| formula | space group | system | method | remark | result | measured |
|---|---|---|---|---|---|---|
| NbSiC2 | No. 156 | Ga_Si center (site 2 of 2), 25% Ga doping | DFT-LDA | doubtful | lattice constant c 10.88 Å; mean distance from the doped site to its 4 nearest neighbours 2.015 Å; change in volume per atom 2.737 % | - |
| WGeSi | No. 107 | - | WC | doubtful: the average over energy may be far from the value at the Fermi level itself, and can even change the other way | density of states within about 0.4 eV of the Fermi level 0.198 states/eV per atom | - |
| InGa2Al2Sb5 | No. 8 | - | DFT-LDA | - | energy of formation -0.15 eV per atom | - |
| zinc telluride (ZnTe) | No. 119 | neutral Zn_Te center, 32-atom supercell at -1% equibiaxial strain parallel to (001), Te-rich growth conditions | GGA-PBE | - | defect formation energy 3.99 eV | - |
| SiGeC2O8 | No. 1 | - | rev-vdW-DF2 | doubtful: it includes the strain energy of another functional's geometry | energy of mixing from SiCO4 and GeCO4 in the Cc structure 9.329 meV/atom | - |
| Mg4SnSiO8 | F-43m | neutral Mg vacancy, 28-atom cell | r²SCAN | - | mean outward shift of the defect site's first shell of neighbours 0.137 Å; largest shift of a host atom 0.233 Å | - |
| LaCo2Ge | No. 166 | - | r²SCAN | - | density of states within about 0.4 eV of the Fermi level 0.951 states/eV per atom | - |
| rhombohedral BiFeO3 | R3c | neutral F interstitial, 30-atom cell, from the pure elements | GGA-PBEsol | - | defect formation energy -0.54 eV | - |
| Nb3HfO8 | Immm | F substituting for O (site 3 of 5), 1 in 16 | GGA-PBEsol | - | substitution energy 0.37 eV | - |
| CuBiOTe (100) | No. 129 | 6.1 Å thick film | GGA-PBE | doubtful | work function 3.64 eV | - |
| Ta3AlC2 MAX phase | - | neutral Vac_Ta center (3-fold site), 48-atom simulation cell, with respect to the elemental phases | r²SCAN | - | defect formation energy 3.51 eV | - |
| Co2GeSi | P21 | Sb substituting for Si (next to 7 Co, 5 Ge and 1 Si), 12.5% Sb | GGA-PBE | - | theoretical gap between filled and empty levels 0.000 eV | - |
| CeTiS2 (11-20) | No. 166 | 3.7 Å thick film | MACE-MPA-0 (machine-learned potential) | - | surface energy 0.82 J/m² | - |
| α-Bi2SeO5 | - | Ge_Bi center (3-fold site), on 1 of 8 sublattice sites | r2SCAN+rVV10 | - | net spin moment of the cell 1 μB; largest spin moment on one atom 0.364 μB | - |
| Y2Re4SiGeC2 | No. 38 | - | GGA-PBEsol | - | energy of formation -0.40 eV per atom | - |
| RuIrBr6 | No. 162 | neutral Vac_Br center, supercell of 24 atoms | vdW-DF-cx | - | density of states within about 0.4 eV of the Fermi level 0.516 states/eV per atom | - |
| 2H-MoTe2 | P63/mmc | sheet, 3 layers | DFT-LDA | - | mean electron mass 0.53 electron masses | - |
| Bi2Sb2Se3Te3 | Cm | Sn substituting for Bi (next to 6 Se), 1 in 6 | PBE+D3(BJ) | - | lattice constant a 7.241 Å; lattice constant b 4.199 Å; lattice constant c 19.57 Å; mean distance from the doped site to its 6 nearest neighbours 2.933 Å; change in volume per atom -0.972 % | - |
| arsenic tritelluride (As2Te3) | No. 12 | free-standing 2D crystal, number of layers: 4 | PBE+D3(BJ) | - | cleavage energy 0.64 J/m² | - |
| Ge8S2Se3Te3 | No. 6 | neutral Te_i center, 32-atom simulation cell, with respect to the elemental phases | rVV10 | - | defect formation energy 1.95 eV | - |
| CrTiN2 | P4/mmm | Co substituting for Cr, 1 in 8 | r²SCAN | - | density of states within about 0.4 eV of the Fermi level 0.264 states/eV per atom; spin polarisation near the Fermi level -18.98 %; net spin moment of the cell 20.99 μB; largest spin moment on one atom 2.794 μB | - |
| ordered W0.5Mo0.5Te2 | No. 11 | Ta_W center, on 1 of 4 sublattice sites | GGA-PBE | - | density of states within about 0.4 eV of the Fermi level 0.351 states/eV per atom | - |
| ordered Ta0.5Nb0.5N | No. 187 | - | MACE-MPA-0 (machine-learned potential) | - | volume 10.8 Å³ per atom | - |
| PdSeS | P21/c | (001) surface, 8.7 Å film | GGA-PBEsol | - | mean distance to the nearest neighbour 2.273 Å; distance between the film's outermost nuclei 7.736 Å; shortest distance between two atoms 2.049 Å | - |
| Pb2Si | Imm2 | (010) surface, 13.9 Å film | PET-OMAD-S (machine-learned potential) | doubtful: the cells may differ in a second way, such as a distortion that only some of them made, so their differences needn't come from the stated change | surface energy -0.08 J/m² | - |
| Li2La2Ge3 | No. 63 | - | PET-MAD-S 1.6 (machine-learned potential) | - | volume 21.8 Å³ per atom | volume 21.55 Å³/atom (200 K, diffraction) |
| ordered Mg0.5Zn0.5O (11-20) | No. 156 | 8.2 Å thick film | optB86b-vdW | - | theoretical smallest direct gap 2.157 eV | Mg0.5Zn0.5O (alloy, P63mc): band gap 4.5 eV (film) |
| NbMo2 (010) | No. 69 | 6.8 Å thick film | r²SCAN | doubtful: it includes the strain energy of another functional's geometry | surface energy 2.84 J/m² | - |
| TiNiSi2 | No. 123 | neutral Vac_Si center (site 2 of 2), supercell of 32 atoms | GGA-PBEsol | - | mean outward shift of the defect site's first shell of neighbours -0.122 Å; largest shift of a host atom 1.693 Å | - |
| h-magnesium oxide (10-10) | - | 12.2 Å thick film | HSE | - | theoretical band gap 4.49 eV | bulk MgO (magnesia, Fm-3m): band gap 7.8 eV |
| HfSiTe4 | No. 36 | - | rev-vdW-DF2 | - | hole mass (harmonic mean over directions) 0.497 m_e | - |
| In6AlAs7 | No. 1 | - | r²SCAN | - | lattice constant a 4.274 Å; lattice constant b 9.550 Å; lattice constant c 10.47 Å | - |